Calculated properties

We ran PET-OMAD-S (machine-learned potential) on BaSr2Y3Ag3In3 (Imm2) and found that its ΔH_f is -0.3 eV per atom.
When a P_Ti (q = 0) center in Ti4P3 (titanium phosphide) (I-43d) (supercell size: 28 atoms) is calculated with HSE, the density of states within about 0.4 eV of the Fermi energy is 0.400 states/eV per atom.
As measured, ZnO2 (Pa-3) has a band gap of 4.6 eV (nanostructure, optical absorption). When an Ir_Zn center in cubic ZnO2 (sublattice concentration 1/8) is calculated with AM05, the theoretical widest gap in the density of states around E_F is 0.370 eV and the theoretical energy of the lowest unoccupied state relative to the highest occupied state is 0.000 eV.
We ran SOGGA on PdAg2 (Pnma) and found that its density of states within about 0.4 eV of the Fermi energy is 0.383 states/eV per atom.
When a v_Y (q = 0) center in Ca5Y3S8 (calcium yttrium sulfide) (R-3m) (supercell size: 32 atoms) is calculated with GGA-PBEsol, the density of states within about 0.4 eV of the Fermi energy is 0.196 states/eV per atom.
We ran r²SCANh on a He_i (q = 0) center in KAgRuF6 (potassium silver ruthenium fluoride) (P312) (supercell size: 27 atoms) (remark: doubtful: the cells may differ in a second way, such as a distortion that only some of them made, so their differences needn't come from the stated change) and found that its theoretical widest gap in the density of states around E_F is 1.735 eV, its theoretical energy of the lowest unoccupied state relative to the highest occupied state is 1.735 eV and its largest on-site spin moment is 1.646 μB.
We ran HSE on the (100) La2YNi2B2N3 surface (I4/mmm) (slab thickness = 5.5 Å) (remark: doubtful: it includes the strain energy of another functional's geometry) and found that its surface formation energy is 1.7 J/m².
When a 2D sheet of Hf3S2SeTe3 (Cm) (1-layer slab) is calculated with r²SCAN+D3(BJ)-ATM, the ΔH_f is -1.3 eV per atom.
When a (11-20) slab of Pt3Cu4 intermetallic (R3m) (slab thickness = 6.7 Å) is calculated with vdW-DF, the vacuum work function is 4.5 eV.
When a (100) slab of ZrPd6Au2 intermetallic (C2/m) (slab thickness = 8.4 Å) is calculated with BLYP, the vacuum work function is 4.3 eV.
We ran MACE-MPA-0 (machine-learned potential) on an Y_Yb center in YbAu2 intermetallic (I4/mmm) (sublattice concentration 1/9) and found that its substitution energy E_sub is 0.0 eV.
We ran r²SCAN on a v_Rb (q = 0) center in Rb2Na3Br5 (rubidium sodium bromide) (C2/m) (supercell size: 30 atoms) and found that its mean outward relaxation of the nearest neighbours around the defect is 0.095 Å and its maximum host-atom displacement is 0.129 Å.
When Hg4Se3S (Cm) is calculated with GGA-PBEsol, the shear sound speed (polycrystalline) is 1.335 km/s and the elastic-constant Debye temperature T_D is 147.8 K.
When Na2PdNiO4 (P2/m) is calculated with PBEsol+SOC, the density of states within about 0.4 eV of the Fermi energy is 0.342 states/eV per atom, the largest on-site spin moment is 1.439 μB and the highest atom-resolved orbital moment m_L in absolute value is 0.115 μB.
We ran LDA on a Pb_Nb center in BaNb2O6 (barium niobium oxide) (Pbam) (sublattice concentration 1/8) (remark: doubtful: it includes the strain energy of another functional's geometry) and found that its substitution energy E_sub is 9.3 eV.
When a Sn_Al center (next to 1 As and 3 P) in In2Al2P3As (P3m1) (sublattice concentration 1/8) is calculated with DD-r²SCANH, the theoretical energy of the lowest unoccupied state relative to the highest occupied state is 0.000 eV.